With r2SCAN+rVV10, we obtain for Pb2SbTe2Se (Pm) a V/N of 32.7 Å³/atom.
With MS1, we obtain for L12 FePd3 (Pm-3m, cubic) (AFM, alternating (111) planes) a density of states N(E) averaged over approximately E_F ± 0.4 eV of 0.901 states/eV per atom, a largest on-site spin moment of 3.567 μB and a ΔE relative to the FM-initialized calculation of 171.9 meV per Fe atom. In experiments on FePd3 (Cu3Au type, Pm-3m), the ordered moment is 2.73 μB (for Fe, 300 K, neutron diffraction and magnetization).
With DFT-LDA, we obtain for Sc5MnPd4 (P4/mmm, tetragonal) (moments aligned ferromagnetically) an enthalpy of formation of -0.74 eV atom⁻¹.
With HSE, we obtain for KNbO3 (Amm2, orthorhombic) (at a pressure of 7.5 GPa) a calculated energy gap of 3.29 eV.
Calculations on RbBi2 (Fd-3m) with DFT-LDA (remark: doubtful: the k-mesh, or the interpolation on it, may be too coarse) yield a density of states N(E) averaged over approximately E_F ± 0.2 eV of 0.311 states/eV per atom.
Calculations on SnTe (I4/mmm) (on the lattice of PbTe) with HSE yield a calculated direct gap E_g,dir of 1.042 eV. In experiments on unstrained SnTe (Fm-3m), the band gap is 0.3 eV (0 K).
With MACE-MPA-0 (machine-learned potential), we obtain for CaMgCu2Sb2 (P-3m1, trigonal) a lowest zone-center optical phonon frequency (negative if imaginary) of 52.30 cm⁻¹.
With LDA+U, we obtain for Rb2UBr6 (Fm-3m, cubic) (remark: doubtful) a density of states N(E) averaged over approximately E_F ± 0.2 eV of 0.916 states/eV per atom and a spin polarisation near the Fermi level of 100 %.
With HSE, we obtain for Be2Sn2P3As (C2, monoclinic) an electron effective mass of 0.33 m0.
Calculations on Ti4AlGaC2 (P-6m2, hexagonal) with GGA-PBEsol yield an enthalpy of formation of -0.80 eV atom⁻¹.
Calculations on KZnN3O6 (R3, rhombohedral) with GGA-PBEsol yield a Hill shear modulus of 17.97 GPa, an E_VRH of 46.04 GPa, a second-order elastic constant C11 of 56.85 GPa, a second-order elastic constant C12 of 19.43 GPa and a second-order elastic constant C13 of 25.52 GPa.
Calculations on InGeTe2 (P4/mmm, tetragonal) with GGA-PBEsol yield a density of states N(E) averaged over approximately E_F ± 0.2 eV of 0.498 states/eV per atom and an avg. Fermi velocity v_F of 5.650 10⁵ m/s.
Calculations on GeSe2 (Pbcn, orthorhombic) with GGA-PBEsol yield a ρ of 5.636 g/cm3, a mean nearest-neighbour (NN) spacing of 2.524 Å, a lattice parameter a of 5.694 Å, a lattice constant b of 6.661 Å, a length of lattice vector c of 7.164 Å and a mean distance d_avg of the 3 nearest atoms from the Se site of 2.642 Å. In experiments on GeSe2 (layered, α-GeS2 type, P21/c), the density is 4.39 g/cm³.
With PBEsol+DMFT, we obtain for MgVBr6 (R-3, rhombohedral) (+3% (0001) biaxial strain, out-of-plane dimension fixed) a calculated energy gap of 0.00 eV.
With rev-vdW-DF2, we obtain for PtWS4 (C2/m, monoclinic) a density of states N(E) averaged over approximately E_F ± 0.2 eV of 0.471 states/eV per atom.
With r²SCAN, we obtain for scheelite-type LuVO4 (under uniaxial strain of +0.8% in the [100] direction) a calculated energy gap of 2.88 eV. Measurements on unstrained LuVO4 (I41/amd) find a band gap of 3.79 eV (normal-incidence reflectance maximum).